First-principles data

- β-gallium monosulfide: DFT-HSE06 calculated least direct gap 2.72 eV; vs experiment: smallest direct gap = 3.05 eV